Calculated properties

WAs14O24 (space group P1) | r2SCANh | static dielectric constant: 6
Sr2Sc2B4O11 (space group P-1) | r2SCAN0 | static dielectric constant: 10
orthorhombic perovskite bismuth indate (space group Pna21) | r2SCANh | static dielectric constant: 54 [expt.: BiInO3 (Pnma): static permittivity 45 (film, impedance analyser)]
HfMgN2 (space group R-3m) | DFT-r2SCAN | static dielectric constant: 43
Tl2SeBr4 (space group I4/mmm) | HSEsol | static dielectric constant: 15
CuNa2As (space group Cmcm) | HSEsol | static dielectric constant: 14
TaBaF7 (space group Pa-3) | r2SCAN0 | static dielectric constant: 9
tetragonal silver gallium sulfide | r2SCANh | static dielectric constant: 8 [expt.: static permittivity 8.37 (chalcopyrite)]
pyrochlore yttrium pyrogermanate | DFT-r2SCAN | static dielectric constant: 17
HfSiO4 (space group I41/amd) | DFT-r2SCAN | static dielectric constant: 12 [expt.: static permittivity 9.71 (powder, LCR meter at 1 MHz)]
β-gallium telluride | r2SCAN+D4 | static dielectric constant: 10 [expt.: GaTe (monoclinic, C2/m): static permittivity 9.66 (in the basal plane)]
TiY2O5 (space group Pnma) | DFT-r2SCAN | static dielectric constant: 28
manganese uranate (space group Imma) | r2SCAN+U, with HSE06's ε∞ | static dielectric constant: 16
CBBF (space group R32) | r2SCANh | static dielectric constant: 5
Al5Sb3Te3 (space group Pmm2) | DFT-r2SCAN | static dielectric constant: 10
beta-magnesium silicide | r2SCANh | static dielectric constant: 19 [expt.: static permittivity 20 (300 K, quoted from Madelung's handbook)]